tetragonal WSi2: theory against experiment

Debye temperature
- calculated, PET-MAD-S 1.6 (machine-learned potential): 581.8 K
- calculated, LDA: 625.4 K
- calculated, GGA-PBE: 605.7 K
- calculated, GGA-PBEsol: 618 K
- calculated, r²SCAN: 631 K
- calculated, SevenNet-0 (machine-learned potential): 362 K
- expt.: 625 K (single crystal, from elastic constants, from pulse-echo elastic constants at room temperature)
- expt.: 715 K

C11
- calculated, rVV10: 406 GPa
- calculated, GGA-PBEsol: 443 GPa
- calculated, RPBE: 409 GPa
- calculated, PET-MAD-S 1.6 (machine-learned potential): 379.8 GPa
- calculated, PBE0: 478 GPa
- calculated, BLYP: 369 GPa
- calculated, GGA-PBE: 420 GPa
- calculated, OFR2: 442 GPa
- calculated, r²SCAN: 452 GPa
- calculated, LDA: 456 GPa
- calculated, r²SCANh: 472 GPa
- calculated, HSE: 472 GPa
- calculated, LAK: 450 GPa
- calculated, vdW-DF-cx: 434 GPa
- expt.: 442.8 GPa

Young's modulus
- calculated, r²SCAN: 482 GPa
- calculated, vdW-DF2: 371 GPa
- calculated, HSE: 499 GPa
- calculated, LDA: 478.8 GPa
- calculated, PBE0: 506 GPa
- calculated, GGA-PBEsol: 465.7 GPa
- calculated, SCAN: 465 GPa
- calculated, optB86b-vdW: 445 GPa
- calculated, revTPSS: 482 GPa
- calculated, GGA-PBE: 441.2 GPa
- calculated, B3LYP: 439 GPa
- calculated, PBE+D3: 478 GPa
- calculated, r²SCAN0: 530 GPa
- calculated, r²SCANh: 503 GPa
- expt.: 468 GPa
- expt.: 467.9 GPa
- expt.: 438 GPa (tetragonal)